Calculated properties

- ordered W₀.₅Mo₀.₅S₂ (P6̄m2), -3% biaxial strain parallel to (0001): GFN1-xTB (tight binding) (remark: doubtful: it relaxed to a cell whose proportions differ from the given one's by over 8%) m_e* 1.00 m_e
- BiFeRu₂ (Fm3̄m): DFT-PBE frequency of the lowest Γ-point optical mode (negative values denote imaginary frequencies) 155.8 cm-1
- 2H-lead iodide, -2.25% biaxial strain parallel to (0001): DFT (LDA) mean atomic volume 38 Å³/atom; vs measured: unstrained PbI2 (P-3m1): volume = 41.79 Å³/atom (diffraction)
- Th2AsO2I (P4mm): MACE-MPA-0 (machine-learned potential) Voigt–Reuss–Hill shear modulus 49.40 GPa, E_VRH 127.2 GPa, C11 165.6 GPa, C12 52.08 GPa, C13 67.91 GPa, C33 197.3 GPa
- PbRb₂O₃ (Cmc2₁), (001)-plane biaxial strain: -3%, cell clamped out of plane: DFT-PBE average in-plane stress (σ_xx + σ_yy)/2 (tensile > 0) -2.969 GPa
- ordered InP₀.₅As₀.₅ (Pmn2₁): DFT-r2SCAN Voigt–Reuss–Hill shear modulus 31.83 GPa, E_VRH 81.73 GPa, Hill-averaged Poisson ratio 0.284, theoretical Vickers hardness (H_v, empirical model) 4.807 GPa, aggregate compressional wave velocity V_P 4.526 km/s
- ordered MnSe₀.₅Te₀.₅ (Cm): DFT-PBEsol reciprocal of the direction-averaged inverse hole effective mass 1.643 m_e, max. atomic spin moment m_s 4.012 μB
- Ti₃SrBa₂O₉ (Cmmm), 5 GPa: rigid-ion Morse (force field) mean atomic volume 12 Å³/atom
- Hg₂Cd₅SeTe₆ (Imm2): PET-MAD-S 1.6+D3(BJ) (machine-learned potential) mean atomic volume 34 Å³/atom
- SnGaLu (Imma): PET-OMAD-S (machine-learned potential) Voigt–Reuss–Hill shear modulus 21.01 GPa, E_VRH 57.06 GPa
- MnPTe₃, isolated sheet: DFT-r2SCAN density of states within about 0.2 eV of the Fermi energy 0.116 states/eV per atom, spin polarisation near the Fermi level 16.76 %, mean in-plane stiffness (2D Young's modulus) 44.62 N/m, max. atomic spin moment m_s 4.461 μB
- ordered Ba₀.₅Sr₀.₅TiO₃ (Imm2): MACE-MPA-0+D3(BJ) (machine-learned potential) mean atomic volume 13 Å³/atom
- GaAl₄P₇N₁₂ (P3m1): PET-OMat-S (machine-learned potential) mean atomic volume 11 Å³/atom
- ordered In₀.₅Ga₀.₅N (P3m1), -0.75% biaxial strain parallel to (0001): DFT-r2SCAN calculated minimum direct band gap 0.657 eV; vs measured: In0.5Ga0.5N (alloy, wurtzite, P63mc): band gap = 1.75 eV (film, 295 K, optical absorption)
- FeRuBi₂O₆ (C2/m), 1.5 GPa: DFT-r2SCAN mean atomic volume 13 Å³/atom
- ordered In₀.₅Ga₀.₂₅Al₀.₂₅N (Pm): PET-OMat-S (machine-learned potential) formation enthalpy -0.4 eV/atom
- ordered ZrSn₀.₅Si₀.₅O₄ (Pmmm), at the lattice parameters of Ge₂SnSiO₈: DFT-PBEsol nearest-neighbor distance averaged over all atoms 1.856 Å, average Zr-site bond length (6 nearest neighbors) 1.988 Å
- niggliite (SnPt), -0.5% uniaxial deformation along [0001]: DFT-r2SCAN ⟨ε_⊥⟩ 0.138 %
- zinc tetraphosphide (P2₁/c), at the lattice parameters of CdP₄: DFT-PBEsol reciprocal of the direction-averaged inverse hole effective mass 0.236 m_e
- antiperovskite SnCa₃O, +1.5% uniaxial deformation along [001]: DFT-PBE (remark: without LO-TO splitting) highest Γ-point phonon frequency 285 cm-1
- H₃AlS₃ (P2₁2₁2₁): DFT-PBE crystallographic density D_x 2.068 g/cm³, nearest-neighbor distance averaged over all atoms 1.527 Å, lattice constant a 6.565 Å, b-axis lattice constant 6.582 Å, lattice parameter c 9.380 Å, average first-shell bond length around the S site 1.378 Å
- Au₇LiO₄ (C2/m): DFT-PBEsol formation enthalpy -0.1 eV/atom
- oP10-chromium tetraboride: DFT-PBEsol mean atomic volume 7 Å³/atom; vs measured: CrB4 (Immm): volume = 7.45 Å³/atom (diffraction)
- ordered In₀.₃₇₅Ga₀.₆₂₅Te₀.₁₂₅Se₀.₈₇₅ (Cm), +1.6% biaxial strain parallel to (100): MACE-MPA-0+D3(BJ) (machine-learned potential) strain energy per atom 3.995 meV/atom, average in-plane stress (σ_xx + σ_yy)/2 (tensile > 0) 1.417 GPa